Computed values

When AgNCO (Cmcm, orthorhombic) is calculated with HSE06+D3 (remark: doubtful: it relaxed to a cell whose proportions differ from the given one's by over 8%), the calculated Eg is 3.59 eV. As measured, AgNCO (Cmcm) has an optical gap of 4.0 eV (optical).
We ran CAM-B3LYP on MgGeSe2 (P-3m1) and found that its calculated Eg is 3.70 eV.
When HgYCsF6 (P312, trigonal) (uniaxial strain ∥ [0001]: -1%) is calculated with HSE12+SOC, the calculated Eg is 5.90 eV.
When Ag2CdSiSe4 (I-42m) is calculated with B3LYP+SOC, the calculated Eg is 1.44 eV.
We ran HISS+SOC on PbCsBr3 (Cmcm, orthorhombic) (biaxially strained by +2.4% in the (010) plane) and found that its calculated Eg is 2.85 eV.
We ran RS-DDH+SOC on Ti2Ba3O7 (Fmm2, orthorhombic) (uniaxial strain ∥ [010]: -1.5%) and found that its calculated Eg is 4.36 eV.
When NbZrHfTe6 (P3m1, trigonal) is calculated with HSE12s+SOC, the calculated Eg is 0.00 eV.
When Co2TaB4 (Immm, orthorhombic) is calculated with r2SCAN+rVV10, the calculated Eg is 0.00 eV.
We ran PBEsol+SOC on HfY2LaO (P4/mmm, tetragonal) and found that its calculated Eg is 0.00 eV.
We ran HSE06 on Al3GaInN5 (R3m, rhombohedral) (biaxially strained by -1.5% in the (0001) plane) and found that its calculated Eg is 2.36 eV.
We ran r2SCAN on SrCa3F8 (Pm-3m) and found that its calculated Eg is 7.78 eV.
When Bi2SrO4 (C2/m, monoclinic) (uniaxial strain ∥ [001]: +2%) is calculated with RS-DDH+SOC, the calculated Eg is 4.12 eV.